Formula & Space group & System & Method & Remark & Result & lab value \\
\hline
MnCoNi10 & C2/m & - & PET-OMat-S (machine-learned potential) & - & mean atomic volume 10.9 Å³ per atom & - \\
RuPd3Al4 & Im-3m & - & LAK & doubtful: it includes the strain energy of another functional's geometry & formation energy per atom -0.77 eV atom⁻¹ & - \\
CdZn4Se4Te & R3m & -0.8% equibiaxial strain in (11-20) & DFT-r2SCAN & - & unit cell dimension a 4.096 Å; unit-cell edge length c 50.71 Å; density 5.488 g/cm^3; nearest-neighbor distance averaged over all atoms 2.485 Å; minimum first-shell coordination distance d_min of Te 2.615 Å; longest Te–X distance (X = first-shell neighbor) 2.731 Å & - \\
epsilon-InSe & P-6m2 & +2.4% uniaxial strain along [0001] & r2SCAN+D3(BJ) & without LO-TO splitting & highest Γ-point phonon frequency 228 1/cm & unstrained InSe (P-6m2): highest zone-centre phonon 226 cm⁻¹ (Raman scattering) \\
KAgAsCl6 & C2 & - & DFT-PBEsol & - & formation energy per atom -0.89 eV atom⁻¹ & - \\
1T-HfSe2 & P-3m1 & - & HSEsol & - & computed band gap E_g 1.08 eV & band gap 1.1 eV \\
MgLu3O & R-3m & at the lattice parameters of MgGd3O & DFT-r2SCAN & - & computed band gap E_g 0.00 eV & - \\
ScAsO4 & Cmmm & - & DFT-r2SCAN & - & electron effective mass m* 0.36 m₀ & - \\
YPdAu4 & F-43m & - & DFT-PBEsol & - & density of states within about 0.2 eV of the Fermi energy 0.528 states/eV per atom; polycrystalline shear modulus in the Voigt-Reuss-Hill approximation 47.95 GPa; Young's modulus (Voigt–Reuss–Hill average) 129.8 GPa; elastic modulus C11 200.5 GPa; elastic modulus C12 122.0 GPa; elastic modulus C44 54.81 GPa & - \\
TiSiO4 & I-4m2 & - & DFT-PBEsol & - & low-frequency dielectric constant 4.9 & Ti0.5Si0.5O2 (alloy): static permittivity 23 (sol-gel film calcined at 600 C, 0.5 kHz to 13 MHz, approximate) \\
BaMgAl & I4/mmm & - & DFT-HSE06 & - & density of states within about 0.2 eV of the Fermi energy 0.558 states/eV per atom; polycrystalline shear modulus in the Voigt-Reuss-Hill approximation 15.44 GPa; Young's modulus (Voigt–Reuss–Hill average) 38.45 GPa; elastic modulus C11 55.06 GPa; elastic modulus C12 11.65 GPa; elastic modulus C13 16.69 GPa & - \\
AgAuSn8 & C222 & +2% equibiaxial strain in (100) & optB88-vdW & - & mean atomic volume 27.1 Å³ per atom & - \\